Computed values

vdW-DF2 predicts that GaScN2 (P3m1) (remark: doubtful: it includes the strain energy of another functional's geometry) has an E_form of -1.00 eV atom⁻¹.

PBEsol gives SnGeO₄ (No. 31) (+1% uniaxial strain along [100]) a largest Sn–ligand distance in the first coordination shell of 2.075 Å and a mean strain normal to the load axis of -0.341 %.

PBE gives TaNbN₂ (No. 40) (-0.8% biaxial strain in the (100) plane) a total energy per atom referenced to zero strain of 3.490 meV/atom and an average in-plane stress (σ_xx + σ_yy)/2 (tensile > 0) of -6.236 GPa.

PET-MAD-S 1.6 (machine-learned potential) gives Ge₃P₄ (No. 176) (remark: without LO-TO splitting) a top zone-centre optical mode of 415 1/cm.

PBEsol predicts that lanthanum monoxide (LaO) (No. 225) (on the lattice of CeO) (remark: doubtful) has an electronic density of states near the Fermi level (within about 0.2 eV) of 0.430 states/eV per atom.

When unstrained Ag3AsS3 (R3c) is measured, the optical gap is 2.01 eV (with the transitions taken as indirect, at an unstated temperature, from a Tauc plot). HSE06@PBE predicts that proustite silver orthothioarsenite (-3.6% biaxial strain in the (0001) plane) has a theoretical band gap of 1.71 eV.

r2SCAN gives FeNiCl₄ (No. 65) an E_form of -1.04 eV atom⁻¹.

PBE gives cubic calcium ruthenium trioxide a bulk modulus K of 165 GPa.